WC predicts that hafnium germanate in Cmmm has a computed smallest direct gap of 1.397 eV.

HSEsol predicts that ordered Sn0.25Si0.75 in P3m1 has a computed smallest direct gap of 0.667 eV.

r2SCAN+rVV10 gives a sheet of Janus PtSSe in P3m1 (2 layers) a computed smallest direct gap of 1.033 eV.

HSE06@PBE gives Ga2AlP3 in I-4m2 a computed smallest direct gap of 2.506 eV.

HSEsol predicts that the (11-20) surface of ordered PbSe0.2Te0.8 in R-3m (9.0 Å film) has a computed smallest direct gap of 1.436 eV.

HSE06 hybrid DFT predicts that the (0 0 1) surface of α-cristobalite silicon(IV) oxide (5.3 Å film) has a computed smallest direct gap of 4.998 eV. Measurements on bulk SiO2 (P42/mnm) find an optical gap of 8.75 eV (single crystal, 290 K, optical absorption threshold).

DFT-LDA predicts that the (11-20) surface of ordered Ga0.2Al0.8As0.6Sb0.4 in R3m (6.3 Å film) has a computed smallest direct gap of 0.202 eV.

DFT (PBEsol) predicts that the (0 1 0) surface of SnSi2 in Imm2 (12.4 Å film, hydrogen-capped) has a computed smallest direct gap of 0.537 eV.